With PET-OMat-S (machine-learned potential), we obtain for Ni$_{2}$Pd$_{2}$GeSi (P$\bar{6}$m2) a wavenumber of the lowest-lying optical phonon at the Brillouin zone centre (negative if imaginary) of 53.09 1/cm. With PBEsol, we obtain for CrTaP$_{8}$ (C2) (biaxially strained by +2% in the (001) plane, cell otherwise fixed) a nearest-neighbor distance averaged over all atoms of 2.266 angstrom, a shortest P–X distance (X in the first shell) of 2.222 angstrom and a maximum first-shell P–neighbour separation r$_{max}$ of 2.506 angstrom. With PBEsol, we obtain for Bi$_{2}$O$_{2}$Se (I4/mmm) (remark: without LO-TO splitting) a maximum zone-center phonon frequency (no LO-TO splitting) of 433 1/cm. Calculations on Pt$_{2}$MoSi$_{3}$ (Pmc2$_{1}$) (+3% [100] uniaxial strain, lateral dimensions fixed) with r2SCAN yield a D(E) averaged from about 0.4 eV below to about 0.4 eV above E$_{F}$ of 0.200 states/eV per atom, a strain energy of 13.18 meV atom⁻¹ and a σ$_{uniaxial}$ (tensile > 0) of 9.328 GPa. Calculations on spinel Ga$_{2}$ZnO$_{4}$ (Fd$\bar{3}$m) with GFN1-xTB (tight binding) yield a volume of 12 Å³ per atom. With r2SCAN, we obtain for anatase TiO$_{2}$ (uniaxial strain ∥ [001]: -0.75%) a volume of 11 Å³ per atom. Experiment gives unstrained TiO2 (I41/amd) a volume of 11.17 Å³/atom (diffraction). With PBE, we obtain for NaSbSTe (Pmm2) (external pressure of 4 GPa) (remark: doubtful) a D(E) averaged from about 0.4 eV below to about 0.4 eV above E$_{F}$ of 0.216 states/eV per atom. With MACE-MPA-0 (machine-learned potential), we obtain for Al$_{2}$InScO$_{6}$ (R3) ((11$\bar{2}$0) in-plane biaxial strain of +1%) a wavenumber of the lowest-lying optical phonon at the Brillouin zone centre (negative if imaginary) of 165.6 1/cm. Calculations on L10 CoPt (P4/mmm) with PBE yield a net magnetization of 1.1 μ_B/atom. When it is measured, the net moment is 1.2 μB/atom. Calculations on rhombohedral In$_{2}$O$_{3}$ ((0001) in-plane biaxial strain of +1.5%) with PBEsol yield a calculated E$_{gap}$ of 0.9 eV. Experiment gives unstrained In2O3 (corundum (α), R-3c) an optical gap of 3.7 eV. Calculations on MnSbS$_{3}$ (R$\bar{3}$) with optB88-vdW+U yield a net magnetization of 0.0 μ_B/atom. Calculations on Sn$_{2}$NbMn (P2$_{1}$) with PET-OMat-S (machine-learned potential) yield a polycrystalline shear modulus in the Voigt-Reuss-Hill approximation of 22.70 GPa and a Hill-averaged Young's modulus of 62.50 GPa.